PET-MAD-S 1.6 (machine-learned potential) predicts that γ-WO3 (strained +1.8% in shear between [100] and [010]) has a total energy per atom referenced to zero strain of 0.494 meV per atom and a τ of 0.678 GPa.
LDA gives Mo3ReS4Se4 (P3m1) (at 2 GPa) a magnetic moment of 0.0 μB per atom.
r2SCAN predicts that TiTaO4 (Cmmm) has a magnetic moment of 0.1 μB per atom.
PBEsol predicts that NiHg4 (#229) (under 4.5 GPa) (remark: doubtful) has a mean density of states in a window of roughly ±0.2 eV centred on E_F of 0.275 states/eV per atom.
MACE-MPA-0 (machine-learned potential) gives alpha-Zr (P63/mmc) a volume of 23 A^3/atom. As measured, it has a volume of 23.28 Å³/atom (diffraction).
PBEsol gives CdHgZn3S5 (#160) a harmonic average of the effective mass of holes over crystal directions of 0.384 m0.
r2SCAN predicts that W3Re (Pm-3n) has a mean density of states in a window of roughly ±0.2 eV centred on E_F of 0.831 states/eV per atom.
LDA predicts that CaH12O6Br2 (P321) has a harmonic average of the effective mass of holes over crystal directions of 1.286 m0.
PBEsol predicts that Cd2MgS3 (#156) has a lowest optical phonon frequency at Γ (imaginary shown as negative) of 38.73 cm⁻¹, a mean high-frequency relative permittivity of 5.466 and an isotropically averaged refractive index n(λ → ∞) of 2.338.
PBE gives Zr2PbO3 (#187) a mean density of states in a window of roughly ±0.2 eV centred on E_F of 0.554 states/eV per atom.
PBEsol predicts that NaI (#225) (biaxially strained by +2.4% in the (001) plane, cell otherwise fixed) (remark: without LO-TO splitting) has a highest phonon wavenumber at q = 0 (without LO–TO splitting) of 121 cm⁻¹. When NaI (Fm-3m) is measured, the highest zone-centre phonon is 115 cm⁻¹ (film, far-infrared transmission).
PET-OMat-S (machine-learned potential) predicts that LaMn2Si2 (#139) (-1.5% biaxial strain parallel to (001)) has a volume of 17 A^3/atom. When unstrained LaMn2Si2 (I4/mmm) is measured, the volume is 17.96 Å³/atom (diffraction).
MACE-MPA-0 (machine-learned potential) gives CoFe (R-3m) a total-energy difference E − E_Amm2 of 59.25 meV per atom.
r2SCAN+D3(BJ) gives AlB5N5P (#156) a cell parameter a of 2.594 Å, a c lattice constant of 18.88 Å, a density ρ of 2.748 g/cm^3 and a mean distance to the closest neighbouring atom of 1.616 Å.
TASK gives MnPS3 (C2/m) (+0.8% biaxial strain in the (001) plane) a magnetic moment of 0.0 μB per atom.
MACE-MPA-0 (machine-learned potential) predicts that La4Hf3O12 (R-3) has a G_Hill of 72.62 GPa, a polycrystalline Young's modulus (Hill) of 186.9 GPa, an elastic constant C11 of 289.9 GPa, an elastic constant C12 of 133.3 GPa, an elastic constant C13 of 92.25 GPa and an elastic constant C33 of 168.8 GPa.
PBE predicts that In6AlN7 (#12) has a density ρ of 7.762 g/cm^3, a mean distance to the closest neighbouring atom of 2.230 Å, a cell parameter a of 10.35 Å, a unit-cell edge length b of 4.643 Å, a c lattice constant of 7.326 Å and a conventional unit cell angle β of 98.16 °.
PBE gives ZrTi4N5 (R-3m) (+0.8% biaxial strain in the (10-10) plane) a volume of 10 A^3/atom.
revPBE+D3(BJ) predicts that zinc-blende BP (F-43m) (-2.4% biaxial strain in the (110) plane) has a calculated minimum vertical band gap of 3.199 eV. Experimentally, BP (F-43m) has a smallest direct gap of 4.25 eV (film, photo- and electroreflectance).
r2SCAN predicts that Ti2CuAl (#65) (uniaxial [100] strain of +3.6%) has a distance from Ti to its farthest first-shell neighbor of 2.850 Å and a mean strain normal to the load axis of -1.295 %.
PBEsol gives Li8GeO6 (#185) (uniaxial strain ∥ [1-100]: +1%, transverse dimensions constant) an electron effective mass of 0.61 m0.
SevenNet-0 (machine-learned potential) gives PbTiO2Te (#123) a compression modulus of 88 GPa.
PBE+D3(BJ) predicts that Na2GeSnO4 (#187) has a mean density of states in a window of roughly ±0.2 eV centred on E_F of 0.036 states/eV per atom.
PET-OMat-S (machine-learned potential) predicts that Cs2YAsSe (#187) (uniaxial [11-20] strain of +1.6%) (remark: doubtful: it relaxed to a cell whose proportions differ from the given one's by over 8%) has a volume of 49 A^3/atom.